Calculated properties

Task: estimate the HSE06@PBE result for a Ge_Si center (site 2 of 5) in SnSi5C6 (Cm) (1 in 15).
Answer: calculated widest gap near the Fermi level 2.904 eV and calculated gap between filled and empty levels 2.904 eV

Task: estimate the r2SCAN50 result for a neutral H vacancy (1-fold site) in Cs3PdH5 (P4/mbm) (36-atom cell).
Answer: calculated widest gap near the Fermi level 4.242 eV, calculated gap between filled and empty levels 4.242 eV, net spin moment of the cell 1 μB and largest spin moment on one atom 0.417 μB

Q: What does hybrid DFT (HSE06) give for a neutral Zn vacancy (site 3 of 4) in Mg2CdZn4O7 (R3m) (42-atom cell)?
A: The calculated widest gap near the Fermi level is 1.302 eV, the calculated gap between filled and empty levels is 0.038 eV, the net spin moment of the cell is 2 μB and the largest spin moment on one atom is 0.438 μB.

Task: estimate the DD-RSH-CAM+SOC result for a Te_S^× center (site 1 of 2) in Mo3S3SeTe2 (Cm) (36-atom cell).
Answer: calculated widest gap near the Fermi level 1.091 eV and calculated gap between filled and empty levels 1.091 eV

Q: What does BEEF-vdW give for a neutral Si vacancy in Sr3VSi2O8 (P-3m1) (42-atom cell) (remark: doubtful)?
A: The calculated widest gap near the Fermi level is 0.826 eV.

Task: estimate the HSEsol result for Sb2AsS2 (C2/m).
Answer: calculated widest gap near the Fermi level 0.596 eV and calculated gap between filled and empty levels 0.596 eV

Q: What does DD-r2SCANH give for a V_N^× center in OsCd2C6N6 (P-31m) (30-atom cell) (remark: doubtful)?
A: The calculated widest gap near the Fermi level is 2.601 eV.

Task: estimate the DD-r2SCANH result for S substituting for O (next to 2 Cr, 1 Sc and 1 Zn) in ScZnCrO4 (Imma) (1 in 16).
Answer: calculated widest gap near the Fermi level 4.587 eV, calculated gap between filled and empty levels 4.587 eV, net spin moment of the cell 0.000 μB and largest spin moment on one atom 2.571 μB

Q: What does hybrid DFT (HSE06) give for an In_V center in LuVO4 (C2/c) (1 in 4)?
A: The calculated widest gap near the Fermi level is 1.956 eV, the calculated gap between filled and empty levels is 1.956 eV, the net spin moment of the cell is 2 μB and the largest spin moment on one atom is 0.723 μB.
Measurements on undoped LuVO4 (I41/amd) find a band gap of 3.87 eV (luminescence excitation spectra).

Task: estimate the DFT (PBEsol) result for GeSi13 (R3).
Answer: calculated widest gap near the Fermi level 0.454 eV and calculated gap between filled and empty levels 0.454 eV

Q: What does r2SCAN+rVV10 give for hexagonal perovskite Ba5Nb4O15?
A: The calculated widest gap near the Fermi level is 3.194 eV and the calculated gap between filled and empty levels is 3.194 eV.
When it is measured, the band gap is 3.59 eV (powder, UV-vis diffuse reflectance).

Q: What does DFT (PBEsol) give for a P_Se center in RbNa2TaSe4 (I-42m) (1 in 16) (remark: doubtful: the cells may differ in a second way, such as a distortion that only some of them made, so their differences needn't come from the stated change)?
A: The calculated widest gap near the Fermi level is 1.155 eV and the calculated gap between filled and empty levels is 0.428 eV.